{"compound": "HfAgCu", "space_group": "I4mm", "method": "SevenNet-l3i5 (machine-learned potential)", "remark": "without LO-TO splitting", "top zone-centre optical mode [cm^-1]": 181}
{"compound": "Rb₂N₂F", "space_group": "C2/m", "method": "HSE06", "electronic density of states near the Fermi level (within about 0.4 eV) [states/eV per atom]": 0.346}
{"compound": "Na₂TlInBr₄", "space_group": "P2/m", "method": "N12", "atomic volume [Å³ per atom]": 31.4}
{"compound": "BaO₄", "space_group": "C2/c", "method": "r2SCAN+D3(BJ)-ATM", "atomic volume [Å³ per atom]": 13.9}
{"compound": "alpha-quartz SiO2", "space_group": "P3221", "system": "+1% uniaxial strain along [0001]", "method": "SOGGA11-X", "calculated smallest valence-to-conduction band gap at the same k-point [eV]": 9.916, "experiment": "unstrained SiO2 (P42/mnm): optical gap 8.75 eV (single crystal, 290 K, optical absorption threshold)"}
{"compound": "WMoRuNi", "space_group": "Pmmm", "method": "SCAN", "ΔE_f [eV per atom]": 0.00}
{"compound": "Ti₃Ni₂Ga", "space_group": "P4/mmm", "system": "same cell size and shape as Sc₃Ni₂Ga", "method": "HSE06", "electronic density of states near the Fermi level (within about 0.2 eV) [states/eV per atom]": 0.446, "spin polarization near the Fermi level [%]": 19.22, "largest local magnetic moment (spin contribution) [μ_B]": 0.935}
{"compound": "VCuAu₂", "space_group": "I4̄m2", "method": "RPA@PBEsol", "remark": "not the ground state; doubtful: it includes the strain energy of another functional's geometry", "ΔE_f [eV per atom]": 0.02}
{"compound": "MgY2ScC", "space_group": "P4/mmm", "method": "PBEsol", "c33 [GPa]": 156.0, "c44 [GPa]": 52.49, "ν (Hill average)": 0.222, "longitudinal sound velocity v_l (polycrystalline) [km/s]": 6.107, "transverse acoustic velocity v_T in polycrystalline form [km/s]": 3.651, "Debye temperature from elastic constants [K]": 427.6}
{"compound": "Au₂Ag₈InSn", "space_group": "Cm", "method": "r2SCAN", "atomic volume [Å³ per atom]": 18.3}
{"compound": "indium tantalate", "space_group": "C2/m", "method": "r2SCAN", "remark": "without LO-TO splitting", "top zone-centre optical mode [cm^-1]": 962, "experiment": "InTaO4 (P2/c): highest zone-centre phonon 829 cm⁻¹ (powder, Raman scattering)"}
{"compound": "L11 PtCu", "system": "at 3 GPa", "method": "PBEsol", "minimum optical phonon frequency ω_min at the Γ point (imaginary modes negative) [cm^-1]": 117.7}
{"compound": "LaGaTeSe", "space_group": "Pmc2₁", "method": "PBEsol", "remark": "doubtful: the gap is so narrow that the bands may be inverted", "hole conductivity effective mass (directional harmonic mean) [mₑ]": 0.229}
{"compound": "In₆Al₂N₅As₃", "space_group": "Cm", "method": "LDA", "electronic density of states near the Fermi level (within about 0.4 eV) [states/eV per atom]": 0.107}
{"compound": "MnCo₂FeN", "space_group": "P4/mmm", "method": "r2SCAN+rVV10", "ΔE_f [eV per atom]": -0.13}
{"compound": "HfInTe₂", "space_group": "R3̄m", "method": "PBEsol", "atomic volume [Å³ per atom]": 31.0}
{"compound": "Mg₂Ga₃AlO₈", "space_group": "R3m", "method": "r2SCAN+rVV10", "conduction-band effective mass [mₑ]": 0.31}
{"compound": "In₂Ga₂AsBi₃", "space_group": "Pmm2", "method": "PET-OMat-S (machine-learned potential)", "Voigt–Reuss–Hill shear modulus [GPa]": 17.54, "Hill Young's modulus E_H [GPa]": 45.09, "ν (Hill average)": 0.285, "longitudinal sound velocity v_l (polycrystalline) [km/s]": 2.998, "transverse acoustic velocity v_T in polycrystalline form [km/s]": 1.644, "Debye temperature from elastic constants [K]": 168.0}
{"compound": "Ti₃MoCo₂", "space_group": "Fmm2", "method": "optB88-vdW", "remark": "doubtful: it includes the strain energy of another functional's geometry", "ΔE_f [eV per atom]": -0.26}
{"compound": "HfZrS₄", "space_group": "P2/m", "system": "-2% uniaxial strain parallel to [010]", "method": "HSE06+D3", "longest center-to-vertex distance in the Zr coordination polyhedron [angstrom]": 2.563, "mean transverse strain ε_trans [%]": 0.416}
{"compound": "CaScLiS₃", "space_group": "C2/m", "method": "PET-MAD-S 1.6 (machine-learned potential)", "ΔE_f [eV per atom]": -2.15}
{"compound": "HfTiNiW₃", "space_group": "R3m", "method": "MS1", "ΔE_f [eV per atom]": -0.05}
{"compound": "Cs₄In₄PoTe₃", "space_group": "I4mm", "method": "vdW-DF-C09", "ΔE_f [eV per atom]": -0.67}
{"compound": "CoPtSi₄", "space_group": "P4/mmm", "method": "SevenNet-0 (machine-learned potential)", "c44 [GPa]": 1.70, "ν (Hill average)": 0.481, "longitudinal sound velocity v_l (polycrystalline) [km/s]": 4.700, "transverse acoustic velocity v_T in polycrystalline form [km/s]": 0.909, "Debye temperature from elastic constants [K]": 126.9}